Computed values

Compound	Symmetry	System	Theory	Result	experimental value
LiMn<sub>3</sub>N	Pm-3m	-	r2SCAN, from the Fermi surface	⟨ħω_p⟩ 2.16 eV	-
NaLuS<sub>2</sub>	R-3m	temperature: 300	Boltzmann equation in r2SCAN	average κ<sub>L</sub> at 300 K (BTE, r2SCAN) 4.57 W/(m·K); smallest principal value of the lattice thermal conductivity tensor at 300 K calculated with the r²SCAN functional 2.38 W/(m·K); lattice thermal conductivity anisotropy κ<sub>max</sub>/κ<sub>min</sub> at 300 K (r2SCAN) 2.4; r2SCAN average phonon linewidth-to-frequency ratio at 300 K 1.8 %; fractional contribution of intermode tunnelling to κ<sub>ph</sub> at T = 300 K from the phonon Boltzmann equation in r2SCAN 2 %	-
La<sub>2</sub>RuAlSi	Imm2	-	DFT-r2SCAN	average volume per atom 22.4 Å^3/atom	-
Rb<sub>3</sub>Sb<sub>2</sub>Br<sub>9</sub>	P-3m1	-	r2SCAN+rVV10	CBM effective mass 0.41 m₀	-
Na<sub>2</sub>TlBO<sub>3</sub>	Pmmn	-	DFT-HSE06	calculated VBM–CBM gap 3.71 eV	-
Mn<sub>2</sub>O<sub>3</sub>	R-3	-	r2SCAN+U	net magnetization 0.00 μ_B/atom	-
Cs<sub>2</sub>HfCl<sub>6</sub>	Fm-3m	-	DFT-HSE06	calculated smallest direct gap 5.53 eV; calculated E<sub>g</sub> (with SOC) 5.44 eV	optical gap 5.6 eV (powder, photoluminescence excitation maximum of the intrinsic 375 nm emission)
BaHf(BO<sub>3</sub>)<sub>2</sub>	R-3	-	DFT-r2SCAN	high-frequency dielectric constant 3.22	-
Li<sub>2</sub>MgIn<sub>3</sub>	Pmma	-	DFT-r2SCAN	α<sub>sol</sub> (flat surface) 19 %; plasmonic quality factor −ε<sub>1</sub>/ε<sub>2</sub> at 250 nm 2.34; R(250 nm) 75 %; light transmittance τ<sub>v</sub> of a layer of thickness 10 nm under daylight illumination 24 %; absolute reflectance anisotropy between polarizations at 250 nm 8 points	-
Ca2RhH7	R-3m	-	DFT-r2SCAN	electronic dielectric permittivity ε<sub>el</sub> (r2SCAN meta-GGA) 3.12	-
SmNb17O44	I-4	-	r2SCAN, of the electrons alone, at long wavelengths	index of refraction (n) 2.280; Δn 0.002	-
CsRhCd4As2	P4/mmm	-	DFT-r2SCAN	mass density 6.55 g/cm3; decomposition energy (negative if stable) 183 meV atom⁻¹; cohesive energy of the solid 2.22 eV atom⁻¹; density of states at the Fermi level 0.25 per eV per atom	-